Calculated properties

[r2SCAN] Mn3Al6C2 in I4/mmm (remark: the magnetic order is undecided): maximum local moment m_max = 3.10 Bohr magnetons, magnetic polarization J = 0.00 T, abs(P(E_F)) = 0.00 %, energy gain of the FM state over the most stable alternative spin configuration = -46 meV per magnetic atom
[r2SCAN+U] Cu2ZnO3 in I-4m2: maximum local moment m_max = 0.64 Bohr magnetons, magnetic polarization J = 0.00 T, energy gain of the FM state over the most stable alternative spin configuration = -21 meV per magnetic atom
[r2SCAN] V2Mo2Fe2Si5 in Ibam: maximum local moment m_max = 2.20 Bohr magnetons, magnetic polarization J = 0.00 T, abs(P(E_F)) = 0.00 %, energy gain of the FM state over the most stable alternative spin configuration = -45 meV per magnetic atom
[r2SCAN] Re2Mn3Be in Cmcm: maximum local moment m_max = 2.45 Bohr magnetons, magnetic polarization J = 0.00 T, abs(P(E_F)) = 0.00 %, energy gain of the FM state over the most stable alternative spin configuration = -78 meV per magnetic atom
[r2SCAN] Pb7Mn2Si6O21 in R3c: maximum local moment m_max = 4.31 Bohr magnetons, magnetic polarization J = 0.00 T, energy gain of the FM state over the most stable alternative spin configuration = -3 meV per magnetic atom
[r2SCAN+U] GdFeO3 (gadolinium orthoferrite) in Pnma (remark: the magnetic order is undecided): maximum local moment m_max = 6.85 Bohr magnetons, magnetic polarization J = 0.00 T, energy gain of the FM state over the most stable alternative spin configuration = -113 meV per magnetic atom [measured: saturation magnetisation = 0.0094 T (orthoferrite, weak net moment)]
[r2SCAN+U+rVV10] bunsenite (nickel monoxide): maximum local moment m_max = 1.66 Bohr magnetons, magnetic polarization J = 0.00 T, energy gain of the FM state over the most stable alternative spin configuration = -113 meV per magnetic atom [measured: ordered moment = 2 μB (for Ni, bulk)]
[r2SCAN] Sc6Fe16Ga7Ge in Fm-3m: maximum local moment m_max = 2.87 Bohr magnetons, magnetic polarization J = 1.08 T, abs(P(E_F)) = 23 %, energy gain of the FM state over the most stable alternative spin configuration = 5 meV per magnetic atom
[r2SCAN] Sc7Al in P-6m2: maximum local moment m_max = 0.33 Bohr magnetons, magnetic polarization J = 0.19 T, abs(P(E_F)) = 3 %, energy gain of the FM state over the most stable alternative spin configuration = 10 meV per magnetic atom
[HSE06] IrZnAl in I4mm: maximum local moment m_max = 0.09 Bohr magnetons, magnetic polarization J = 0.02 T
[r2SCAN] RbHgZnF6 in F-43m (remark: the magnetic order is undecided): maximum local moment m_max = 0.06 Bohr magnetons, magnetic polarization J = 0.02 T, abs(P(E_F)) = 1 %, energy gain of the FM state over the most stable alternative spin configuration = 2 meV per magnetic atom
[r2SCAN] Al2CN in Pm (remark: the magnetic order is undecided): maximum local moment m_max = 0.40 Bohr magnetons, magnetic polarization J = 0.16 T, abs(P(E_F)) = 11 %, energy gain of the FM state over the most stable alternative spin configuration = 0.0 meV per magnetic atom
[r2SCAN+rVV10] Sr2NbO4 in I4/mmm: maximum local moment m_max = 0.31 Bohr magnetons, magnetic polarization J = 0.00 T, abs(P(E_F)) = 0.00 %, energy gain of the FM state over the most stable alternative spin configuration = -8 meV per magnetic atom
[r2SCAN] La3Ni2S7 in I4/mmm: maximum local moment m_max = 0.70 Bohr magnetons, magnetic polarization J = 0.00 T, abs(P(E_F)) = 0.00 %, energy gain of the FM state over the most stable alternative spin configuration = -38.8 meV per magnetic atom
[r2SCAN] Li8TaO6 in P-1: maximum local moment m_max = 0.37 Bohr magnetons, magnetic polarization J = 0.00 T, energy gain of the FM state over the most stable alternative spin configuration = -8 meV per magnetic atom
[r2SCAN] half-Heusler TiPdSb (remark: the magnetic order is undecided): maximum local moment m_max = 0.89 Bohr magnetons, magnetic polarization J = 0.00 T, abs(P(E_F)) = 0.00 %, energy gain of the FM state over the most stable alternative spin configuration = 0.0 meV per magnetic atom
[r2SCAN] BaCa2 in P-3m1: maximum local moment m_max = 0.12 Bohr magnetons, magnetic polarization J = 0.00 T, abs(P(E_F)) = 23 %, energy gain of the FM state over the most stable alternative spin configuration = 5 meV per magnetic atom
[r2SCAN] Ba6Gd2Te3O18 in I4/mmm (remark: the magnetic order is undecided): maximum local moment m_max = 6.82 Bohr magnetons, magnetic polarization J = 0.00 T, energy gain of the FM state over the most stable alternative spin configuration = 0.0 meV per magnetic atom
[r2SCAN] BaMnF6 in R-3m (remark: the magnetic order is undecided): maximum local moment m_max = 2.43 Bohr magnetons, magnetic polarization J = 0.00 T, energy gain of the FM state over the most stable alternative spin configuration = 0.0 meV per magnetic atom
[r2SCAN+U] PdCr2F8 in P-1: maximum local moment m_max = 2.39 Bohr magnetons, magnetic polarization J = 0.00 T, energy gain of the FM state over the most stable alternative spin configuration = -7 meV per magnetic atom
[r2SCAN+U] Ni2Cr2Ti2O9 in P-3c1: maximum local moment m_max = 2.39 Bohr magnetons, magnetic polarization J = 0.00 T, energy gain of the FM state over the most stable alternative spin configuration = -36 meV per magnetic atom
[r2SCAN] HoCoSb in F-43m (remark: 4f moments left out): maximum local moment m_max = 1.28 Bohr magnetons, magnetic polarization J = 0.00 T, abs(P(E_F)) = 0.00 %, energy gain of the FM state over the most stable alternative spin configuration = -12 meV per magnetic atom
[r2SCAN] Sc3TiTa2 in P4mm: maximum local moment m_max = 0.57 Bohr magnetons, magnetic polarization J = 0.00 T, abs(P(E_F)) = 0.00 %, energy gain of the FM state over the most stable alternative spin configuration = -12 meV per magnetic atom
[r2SCAN] La4TiNb3VO15 in C2/m: maximum local moment m_max = 1.83 Bohr magnetons, magnetic polarization J = 0.00 T, abs(P(E_F)) = 0.00 %, energy gain of the FM state over the most stable alternative spin configuration = -24 meV per magnetic atom
[r2SCAN] Ni2RhIr2 in Immm (remark: the magnetic order is undecided): maximum local moment m_max = 0.56 Bohr magnetons, magnetic polarization J = 0.27 T, abs(P(E_F)) = 17 %, energy gain of the FM state over the most stable alternative spin configuration = 0.0 meV per magnetic atom
[r2SCAN] Ti4Ta4Fe15Si9 in F-43m: maximum local moment m_max = 1.37 Bohr magnetons, magnetic polarization J = 0.03 T, abs(P(E_F)) = 7 %
[r2SCAN+U] CuHg3O4 in P2_1/c: maximum local moment m_max = 0.64 Bohr magnetons, magnetic polarization J = 0.00 T, energy gain of the FM state over the most stable alternative spin configuration = -18 meV per magnetic atom
[HSEsol] CuNiO2 in I4_1/amd: maximum local moment m_max = 1.65 Bohr magnetons, magnetic polarization J = 0.00 T, energy gain of the FM state over the most stable alternative spin configuration = -92 meV per magnetic atom
[r2SCAN+D4] monoclinic vanadium ditelluride (remark: the magnetic order is undecided): maximum local moment m_max = 1.80 Bohr magnetons, magnetic polarization J = 0.22 T, abs(P(E_F)) = 49 %, energy gain of the FM state over the most stable alternative spin configuration = 3 meV per magnetic atom
[r2SCAN] NiCmO3 in Pnma (remark: the magnetic order is undecided): maximum local moment m_max = 6.36 Bohr magnetons, magnetic polarization J = 1.69 T, abs(P(E_F)) = 100 %, energy gain of the FM state over the most stable alternative spin configuration = 0.0 meV per magnetic atom
[r2SCAN+U] CaV2O4 in P2_1/c: maximum local moment m_max = 1.50 Bohr magnetons, magnetic polarization J = 0.00 T, energy gain of the FM state over the most stable alternative spin configuration = -25 meV per magnetic atom [measured: ordered moment = 1.06 μB (antiferromagnetic low-temperature phase, for V, neutron powder diffraction)]
[r2SCAN] GaMoO2 in P2/c: maximum local moment m_max = 0.43 Bohr magnetons, magnetic polarization J = 0.00 T, abs(P(E_F)) = 0.00 %